[PBEsol] InB4P4Sb (space group R3m): V/N = 15.3 Å³ per atom
[PBEsol] Ba3Y4O9 (space group R3), ε_biax = +1.2% in the (0001) plane: V/N = 17.0 Å³ per atom
[LDA+U] MgVPO6 (space group Cm): calculated band gap E_g = 2.31 eV
[rev-vdW-DF2] W2Mo2S5Te3 (space group P3m1): V/N = 20.4 Å³ per atom
[LDA] La2PdCuO6 (space group R-3), ε_biax = +3% in the (0001) plane, all other strains zero: DOS within ~0.2 eV of E_F = 0.614 states/eV per atom
[r²SCAN] Hf2CrMn3 (space group R-3m), ε_biax = -1.2% in the (10-10) plane (remark: doubtful): DOS within ~0.2 eV of E_F = 0.529 states/eV per atom, spin polarisation of the electronic states near the Fermi level = 23.96 %, largest on-site spin moment = 2.145 Bohr magnetons
[PET-OMAD-S (machine-learned potential)] GaIn4AsSb4 (space group R3m): C44 = 18.78 GPa, polycrystalline Poisson's ratio ν (Hill average) = 0.302, empirical Vickers hardness estimate = 2.989 GPa, longitudinal sound velocity v_l (polycrystalline) = 3.528 km s⁻¹, speed of sound (shear waves, polycrystal) = 1.877 km s⁻¹, Debye temperature derived from elastic moduli = 196.2 K
[OFR2] La2CAt2 (space group P-3m1): m_e* = 0.56 mₑ
[r²SCAN] LaZrAgN (space group Cmcm), ε_biax = -1% in the (100) plane: V/N = 19.4 Å³ per atom
[LDA+SOC] face-centered cubic Ar (remark: doubtful: the result may owe much to the strain of another method's geometry): orientationally averaged effective hole mass (harmonic average) = 3.444 mₑ
[LDA] PdPbBr6 (space group R-3m): V/N = 28.4 Å³ per atom
[r²SCAN] VPd3 (space group P63/mmc): incompressibility = 176 GPa; vs measured: VPd3 (I4/mmm): bulk modulus 180.3 GPa (ultrasonic sound velocities at 10 MHz)
[HISS] MnNi6 (space group C2/m): calculated band gap E_g = 0.00 eV
[r²SCAN] La2Pd2Ag (space group Cmmm): calculated band gap E_g = 0.00 eV
[r²SCAN] karelianite (V2O3), at 3 gigapascals: ΔV/V = -1.266 %
[r²SCAN] Be2ZnSe3 (space group Cc): V/N = 18.9 Å³ per atom
[PBEsol+D3(BJ)] Ag2CdPbSSe3 (space group Amm2): DOS within ~0.4 eV of E_F = 0.488 states/eV per atom
[MACE-MPA-0 (machine-learned potential)] MnPd6In (space group Cmcm): V/N = 16.0 Å³ per atom
[PET-OMat-S (machine-learned potential)] Mg3LiHg2 (space group P4/mmm): lowest Γ-point phonon frequency excluding acoustic modes (imaginary reported as negative) = 39.53 cm⁻¹
[N12-SX] CaNb2S6 (space group C2/m), ε_[100] = -3%, uniaxial: calculated band gap E_g = 1.77 eV
[OFR2] PtCo2PdNi4 (space group Pmmm): DOS within ~0.2 eV of E_F = 1.202 states/eV per atom, spin polarisation of the electronic states near the Fermi level = -74.35 %, largest on-site spin moment = 1.835 Bohr magnetons
[PBEsol] La3Au2Si4 (space group C2/m) (remark: without LO-TO splitting): ω_max(Γ) = 396 cm⁻¹
[r²SCAN] TiFe4Ir (space group F-43m), ε_[001] = +2.4%, uniaxial (remark: doubtful): V/N = 13.0 Å³ per atom
[MACE-MPA-0 (machine-learned potential)] Ti2W5 (space group C2/m): incompressibility = 249 GPa